Within MACE-MPA-0 (machine-learned potential), Ta2W3Mn (R-3m) is found to have a volume of 16.4 Å³/atom. Ni1 Si2 V2 (Immm) (fixed Nb2NiSi2 cell) was studied in HSE06 hybrid DFT, where its density of states within about 0.2 eV of the Fermi level equals 0.247 states/eV per atom. ScGaTe3 (Cmc21) was studied in DFT-LDA (remark: doubtful: the gap is so narrow that the bands may be crossed or inverted), where its computed band gap equals 0.12 eV. In the lab, unstrained AlAs (F-43m) shows a volume of 22.67 Å³/atom (diffraction). Within DFT (PBEsol), NiAs-type aluminum arsenide (P63/mmc) (-1% [0001] uniaxial strain) is found to have a volume of 18.0 Å³/atom. Within HISS, N1 Sc1 Sn1 Zr1 (P-6m2) (fixed ScTiSnN cell) is found to have a computed band gap of 0.00 eV. Within r²SCAN+SOC, ordered PtIn0.5Ga0.5 (P4/mmm) is found to have a formation energy of -0.46 eV/atom. Within DFT (PBEsol), Bi1 H4 P3 Ra4 (R3m) is found to have a volume of 27.7 Å³/atom. HfSn2Te6 (P-3m1) (+2% biaxial strain in the (0001) plane, other dimensions held) was studied in HSE06+D3(BJ), where its computed band gap equals 0.00 eV.